Computed values

compound & space group & system & theory & remark & calculated smallest direct gap [eV] & experimental value \\
\hline
AgBi2O3F & P21/m & (010) surface, 7.1 Å film & HSE & - & 3.666 & - \\
WAlLaO₆ & P312, No. 149 & (112̄0) slab, 7.6 Å thick film & r2SCAN+D3(BJ) & - & 3.182 & - \\
SnCuSbSe₃ & P2₁/m, No. 11 & (010) slab, 6.0 Å thick film & HSE & - & 1.433 & - \\
PbClI & P3m1, No. 156 & 2D sheet, 3 ML & HSE & - & 3.489 & - \\
ordered Mg₀.₅Zn₀.₅O & - & film with its surfaces parallel to the (001) planes, ~12 Å thick ({110} of the parent cubic lattice) & HSE06@PBE & - & 2.889 & - \\
Pb₂MgS₂Se & P3m1, No. 156 & (112̄0) slab, 4.1 Å thick film & GGA-PBEsol & - & 2.489 & - \\
ordered Hg₀.₅Zn₀.₅Te & Pna2₁, No. 33 & (100) slab, 11.5 Å thick film & HISS & - & 1.930 & - \\
TlBeSbCl₆ & P3, No. 143 & 2D sheet, 1-layer slab & r2SCAN+rVV10 & - & 3.467 & - \\
HgCd₂Te₃ & Pmn2₁, No. 31 & - & sX-LDA & - & 0.627 & - \\
K2CdGeO4 & I-4 & (100) surface, 5.9 Å film & r²SCAN & - & 2.699 & - \\
SnIrSe & P2₁/c, No. 14 & - & N12-SX & - & 1.515 & - \\
KGeTe₃ & P1̄, No. 2 & - & HSEsol+SOC & - & 1.395 & - \\
YWN3 & C2/c & - & HSE & - & 3.554 & - \\
SnSi₂Ge₃ & Cmc2₁, No. 36 & (010) slab, H-terminated 10.5 Å slab & LDA & doubtful: the gap is so narrow that the bands may be crossed or inverted & 0.128 & - \\
NbLaO₄ & P2/c, No. 13 & - & r²SCAN & - & 4.058 & NbLaO4 (monoclinic fergusonite, C2/c): band gap = 4.35 eV (powder, UV-vis diffuse reflectance) \\
Mg3V2O8 & R-3m & (0001) surface, 9.1 Å film & HSEsol & - & 2.964 & bulk Mg3V2O8 (Cmce): optical gap = 3.85 eV (fundamental absorption boundary, optical absorption) \\